Computed values

At the PET-OMat-S (machine-learned potential) level, RhCo6 in C2/m shows a shear modulus (Hill average) of 88.70 GPa, a Young's modulus (Hill average) of 226.1 GPa, a Poisson's ratio (Hill average) of 0.275, a longitudinal speed of sound in a polycrystal of 5.490 km/s, a transverse speed of sound in a polycrystal of 3.061 km/s and an elastic Debye temperature of 450.3 K.
According to GW (G0W0@HSE06), As2 La1 Li3 in P-3m1, #164 has a computed band gap of 0.93 eV.
At the DFT (PBEsol) level, Rb2SiAsP in Ima2 (on the lattice of K2SiAsP) shows a mean electron mass of 0.66 m_e.
According to mTASK, Ba2 Ca1 O6 U1 in Fm-3m, #225 (remark: doubtful) has a hole mass (harmonic mean over directions) of 1.584 m_e.
According to DFT (PBEsol), La1 N1 O2 Zr1 in Pmma, #51 (same cell size and shape as LaTiNO2) has a computed band gap of 1.20 eV. When unstrained La1 N1 O2 Zr1 (Pnma) is measured, the band gap is 2.8 eV.
At the vdW-DF3-opt2 level, D019 V3Sn shows an energy of formation of -0.03 eV/atom. In experiments on V3Sn (cubic, Pm-3n), the formation enthalpy is -66.9 kJ/mol (298 K).
According to SevenNet-0 (machine-learned potential), Lu2 S7 Si2 in C2/m, #12 has a bulk modulus of 54 GPa.
According to DFT (PBEsol), Ca1 La1 Pb2 Pd2 in P-3m1, #164 has a density of states within about 0.2 eV of the Fermi level of 0.513 states/eV per atom, a shear modulus (Hill average) of 29.19 GPa, a Young's modulus (Hill average) of 76.87 GPa, an elastic constant C11 of 141.6 GPa, an elastic constant C12 of 83.32 GPa and an elastic constant C13 of 44.69 GPa.
At the SevenNet-0 (machine-learned potential) level, Al3 Mn2 Os1 in P4/mmm, #123 shows a shear modulus (Hill average) of 40.19 GPa, a Young's modulus (Hill average) of 105.8 GPa, an elastic constant C11 of 104.3 GPa, an elastic constant C12 of 87.26 GPa, an elastic constant C13 of 86.97 GPa and an elastic constant C33 of 140.8 GPa.
According to r2SCAN+D3(BJ), Pt1 Se3 Ta1 Te1 in Cm, #8 has a lattice constant a of 14.00 Å, a lattice constant b of 3.641 Å, a lattice constant c of 6.157 Å, a density of 8.705 g/cm³, a mean distance to the nearest neighbour of 2.543 Å and a β of the conventional cell of 115.8 °.
According to r2SCAN meta-GGA, B4 Ta3 W1 in Cm, #8 (chemically ordered, Imm2) has a lattice constant a of 6.517 Å, a lattice constant b of 6.280 Å, a lattice constant c of 4.602 Å, a density of 14.52 g/cm³ and a mean distance to the nearest neighbour of 2.128 Å.
According to DFT (PBEsol), Al1 K1 O2 in Pbca, #61 (+1.6% equibiaxial strain in (001)) (remark: doubtful) has a hole mass (harmonic mean over directions) of 4.561 m_e.
According to DFT (PBEsol), CsCl-type FeRh has an elastic Debye temperature of 416.3 K.
According to r2SCAN meta-GGA, W6AgSe8 in R-3 has a volume of 21.1 Å³/atom.
At the MACE-MPA-0 (machine-learned potential) level, Ti3VPt2Si3 in P3m1 shows a bulk modulus of 119 GPa.
At the rSCAN level, Cu7 In1 O4 in C2/m, #12 shows a hole mass (harmonic mean over directions) of 1.497 m_e.